{"formula": "orthorhombic ZnV2O6", "sg": "Amm2", "case": "-1% (001) biaxial strain", "xc": "DFT (r2SCAN)", "remark": "without LO-TO splitting", "highest Γ-point phonon frequency [1/cm]": 1076, "lab value": "unstrained ZnV2O6 (C2/m): highest zone-centre phonon = 914 cm⁻¹ (powder, Raman)"}